FeB-type titanium monoboride was studied in DFT-LDA, where its density of states within about 0.2 eV of the Fermi energy equals 0.520 states/eV per atom.

chalcopyrite CuGaS2 in I-42d (-1% uniaxial strain along [110]) was studied in HSE, where its calculated lowest direct band-gap energy E_dir equals 2.227 eV, its strain energy equals 0.689 meV/atom and its uniaxial stress (tension positive) equals -0.948 GPa. As measured, unstrained CuGaS2 (chalcopyrite, I-42d) has a band gap of 2.5 eV (298 K).

Within GGA-PBEsol, strontium stannate in Imma ((100) plane strained biaxially by -2%) is found to have an optical transition energy (median) of 8.648 eV, a strain energy of 11.50 meV/atom and a ⟨σ_∥⟩ (tension positive) of -6.883 GPa.

ZrCrSi4C6 in Pmm2 was studied in r²SCAN, where its lattice constant a equals 3.157 Å, its b-axis length equals 3.168 Å, its c lattice constant equals 13.70 Å, its density equals 3.972 g/cm³, its average distance from each atom to its closest neighbor equals 1.923 Å and its shortest Cr nearest-neighbour distance equals 1.911 Å.

cubic perovskite TlNiF3 was studied in r²SCAN (remark: not the ground state), where its atomic volume equals 14 Å^3/atom.

Within HSE, Zr2SnB in R-3m (remark: doubtful: it includes the strain energy of another functional's geometry) is found to have a formation enthalpy of -0.7 eV/atom.

Al4BN4As in R3m was studied in r²SCAN, where its density of states within about 0.2 eV of the Fermi energy equals 0.101 states/eV per atom.

Within GGA-PBEsol, InScSe2 in C2/m (remark: doubtful: it relaxed to a cell whose proportions differ from the given one's by over 8%) is found to have an atomic volume of 25 Å^3/atom.

Within PBEsol+SOC, Lu2SnO in P4/nmm is found to have a calculated energy gap of 0.0 eV.

Within WC, potassium tetrachloroplumbate(II) in C2/m is found to have an atomic volume of 31 Å^3/atom.

LaCoZn3 in Pm-3m (at 10 gigapascals) was studied in mTASK, where its calculated energy gap equals 0.0 eV.

Rb2SiSb2 in Ibam ((010) plane strained biaxially by +0.5%) was studied in SOGGA, where its strain energy equals 0.246 meV/atom and its ⟨σ_∥⟩ (tension positive) equals 0.228 GPa.

Sn4Pb4SeSTe6 in P-1 was studied in PET-MAD-S 1.6 (machine-learned potential) (remark: without LO-TO splitting), where its top zone-centre optical mode equals 144 cm⁻¹.

Within r2SCAN+D3(BJ), titanium diselenide in P63mc ((0001) plane strained biaxially by -1.6%) is found to have a lattice constant a of 3.480 Å, a c lattice constant of 12.40 Å, a density of 5.257 g/cm³, an average distance from each atom to its closest neighbor of 2.534 Å, a shortest Ti nearest-neighbour distance of 2.532 Å and a first-shell Ti bond distance (max.) of 2.538 Å. In experiments on unstrained TiSe2 (hexagonal, P-3m1), the density is 5.26 g/cm³.

Within HSE06+BSE, gamma-selenium dioxide is found to have a binding energy E_b of the lowest-energy direct exciton of 1.009 eV, a lowest bright exciton energy of 4.259 eV and an index of refraction at 589 nm (excitons included) of 2.206. Measurements on SeO2 (P42/mbc) find a refractive index of 1.76 (at 589 nm).

Within HSEsol, Ta2Mo3 in I4/mmm is found to have a c33 of 468.2 GPa, a c44 of 73.44 GPa, a ν_VRH of 0.331, an aggregate compressional wave velocity V_P of 5.451 km s⁻¹, a transverse wave speed c_T in a polycrystalline solid of 2.739 km s⁻¹ and a Debye temperature from elastic constants of 362.9 K.

BaLuTe2F in P4/mmm was studied in WC, where its atomic volume equals 30 Å^3/atom.

Within SevenNet-0 (machine-learned potential), IrMo7 in Fm-3m is found to have an atomic volume of 16 Å^3/atom.

W3Ta2NbAl2 in Pm was studied in rSCAN (remark: doubtful: it includes the strain energy of another functional's geometry), where its formation enthalpy equals -0.1 eV/atom.

MgHf2Ni4Al in P-3m1 ((10-10) plane strained biaxially by +1%, remaining dimensions unchanged) was studied in r²SCAN, where its density of states within about 0.2 eV of the Fermi energy equals 0.597 states/eV per atom, its strain energy equals 2.787 meV/atom and its ⟨σ_∥⟩ (tension positive) equals 3.246 GPa.

Within HSE, L12 Fe3Ga in Pm-3m is found to have a density of states within about 0.2 eV of the Fermi energy of 0.404 states/eV per atom, a near-E_F spin polarization of -39.29 % and a largest atomic spin magnetic moment of 2.865 Bohr magnetons. In the lab, Fe3Ga (Fm-3m) shows an ordered moment of 1.7 μB (for Fe).

iron in Fm-3m was studied in MACE-MPA-0 (machine-learned potential), where its atomic volume equals 10 Å^3/atom. In the lab, Fe (Fm-3m) shows a volume of 11.58 Å³/atom (diffraction).

Within HSE, ScAl3BN5 in Cm is found to have an atomic volume of 10 Å^3/atom.

Zn4P6N12S in I-43m (-1.5% uniaxial strain along [111]) was studied in GGA-PBEsol (remark: doubtful), where its orientationally averaged effective hole mass (harmonic average) equals 1.900 m₀.